Calculated properties

LDA gives Pb2HfZrO6 [P4/mmm] (remark: doubtful) a hole mass (harmonic mean over directions) of 0.446 m_e.
EAM (force field) gives TaTiMo2 [P2/m] (remark: without LO-TO splitting) a highest zone-center phonon frequency of 275 cm⁻¹.
GLLB-SC gives trigonal Se [P3221] (-2.25% uniaxial strain along [11-20], other dimensions held) a calculated smallest direct gap of 1.585 eV. Measurements on unstrained Se (P3221) find a smallest direct gap of 1.95 eV (at an unstated temperature).
GGA-PBEsol gives Pb6SeTe5 [C2/m] (+2.4% biaxial strain in the (100) plane, other dimensions held) a mean electron effective mass of 0.13 electron masses.
GFN1-xTB (tight binding) predicts that In2GaAlN4 [Pm] (-1% uniaxial strain along [001]) has an energy relative to the unstrained cell of 0.479 meV/atom and a uniaxial stress, positive in tension of -1.028 GPa.
SevenNet-0 (machine-learned potential) predicts that GeSi3O8 [C2/m, monoclinic] has a volume of 8.4 Å³ per atom.
PBE+D3(BJ) gives tsumoite (BiTe) (+0.8% (0001) biaxial strain) a lattice constant a of 4.462 Å, a lattice constant c of 23.59 Å, a density of 8.245 g/cm³, a mean distance to the nearest neighbour of 3.110 Å, a shortest distance from Te to its first shell of neighbours of 3.083 Å and a longest distance from Te to its first shell of neighbours of 3.257 Å. In the lab, unstrained BiTe (P-3m1) shows a = 6.47 Å (298 K). In the lab, unstrained BiTe (tsumoite, P-3m1) shows a density of 8.16 g/cm³ (measured specific gravity).
GGA-PBE gives cubic perovskite KMgF3 [Pm-3m, cubic] (remark: without LO-TO splitting) a highest zone-center phonon frequency of 425 cm⁻¹. When KMgF3 (Pm-3m) is measured, the highest zone-centre phonon is 457 cm⁻¹ (at room temperature, by far-infrared reflectivity, on a single crystal).
PBE+D3(BJ) predicts that GaPO4 [I-4, tetragonal] has a mean electron effective mass of 0.56 electron masses.
PET-MAD-S 1.6 (machine-learned potential) gives VSiC2 [R3m] a bulk modulus of 220 GPa.
GGA-PBE gives GaIn [R-3m] a volume of 23.4 Å³ per atom.
GGA-PBEsol predicts that Zr3Nb2Al3 [P6_3/mcm, hexagonal] has a volume of 18.8 Å³ per atom.
PBE+D3(BJ) predicts that ZnSO4 [F-43m, cubic] has a formation energy of -1.22 eV per atom. Measurements on ZnSO4 (orthorhombic, Pnma) find a formation enthalpy of -980 kJ/mol.
GGA-PBE gives Al2AsSb [P-4m2, tetragonal] a formation energy of -0.29 eV per atom.
r²SCAN gives CrGa4 [C2/m, monoclinic] a density of states within about 0.4 eV of the Fermi level of 0.417 states/eV per atom and a largest spin moment on one atom of 3.387 μB.
r²SCAN gives α-quartz-type AlPO4 (remark: doubtful) a hole mass (harmonic mean over directions) of 3.863 m_e.
PBE+D3(BJ) gives β-InSe ((0001) in-plane biaxial strain of -4.5%, no out-of-plane cell relaxation) a hole mass (harmonic mean over directions) of 0.365 m_e, an energy relative to the unstrained cell of 34.52 meV/atom and a mean in-plane stress, positive in tension of -4.559 GPa. Experimentally, unstrained InSe (hexagonal) has a hole mass of 0.5 m_e (in the basal plane).
revTPSS gives Hf3Ti2MoN6 [Pm, monoclinic] (-2.4% (010) biaxial strain) a density of states within about 0.4 eV of the Fermi level of 0.389 states/eV per atom.
HSE06@PBE predicts that a sheet of SnPtSSe3 has a calculated smallest direct gap of 1.695 eV.
GGA-PBEsol predicts that TiN [P6_3/mmc, hexagonal] has a density of states within about 0.2 eV of the Fermi level of 0.573 states/eV per atom.
PET-OMat-S (machine-learned potential) gives GaAlAsSb [R3m, rhombohedral] an elastic constant C44 of 28.01 GPa.
GLLB-SC gives wurtzite ZnS [P63mc] (-1% biaxial strain in the (0001) plane) a calculated smallest direct gap of 3.561 eV. As measured, unstrained ZnS (2H, P63mc) has a band gap of 3.91 eV (2 K, gap at Gamma).
GGA-PBE gives Co4HfZrSi4 [C2/m, monoclinic] (-3% [100] uniaxial strain, lateral dimensions fixed) a density of states within about 0.2 eV of the Fermi level of 0.522 states/eV per atom.
LAK predicts that BaSrNbZrO6 [Pmmm] (remark: doubtful: it includes the strain energy of another functional's geometry) has a formation energy of -3.32 eV per atom.
GGA-PBEsol predicts that Ga4SiO8 [C2/m, monoclinic] has a density of 5.268 g/cm³, a mean distance to the nearest neighbour of 1.825 Å, a lattice constant a of 12.32 Å, a lattice constant b of 2.953 Å, a lattice constant c of 9.322 Å and a β of the conventional cell of 126.0 °.
PET-OMat-S (machine-learned potential) gives Sn5Si3 [Cm, monoclinic] a volume of 30.1 Å³ per atom.
r²SCAN predicts that 51R-SiC (under uniaxial strain of +1.5% in the [0001] direction) has a lattice constant a of 3.075 Å, a lattice constant c of 130.3 Å, a density of 3.181 g/cm³, a mean distance to the nearest neighbour of 1.888 Å, a shortest distance from C to its first shell of neighbours of 1.888 Å and a longest distance from C to its first shell of neighbours of 1.916 Å. Experimentally, unstrained SiC (51R, R3m) has a = 3.073, c = 128.18 Å and a density of 3.218 g/cm³ (300 K).
r²SCAN gives GdNi2 [Fd-3m, cubic] a density of states within about 0.2 eV of the Fermi level of 0.429 states/eV per atom and a largest spin moment on one atom of 6.823 μB.
LDA predicts that Sb [Pm-3m, cubic] (at a pressure of 0.5 GPa) has a density of states within about 0.2 eV of the Fermi level of 0.468 states/eV per atom and a mean Fermi velocity of 16.34 10⁵ m/s.
PBE+D3(BJ) gives AlBN2 [P-6m2] a volume of 13.1 Å³ per atom.
SCAN gives rock-salt InN [Fm-3m] (+0.75% shear strain between [110] and [001]) a calculated band gap of 0.32 eV. In the lab, unstrained InN (P63mc) shows a band gap of 0.7 eV (approximate).
GGA-PBEsol gives Li3Au [Fm-3m, cubic] a density of 5.910 g/cm³.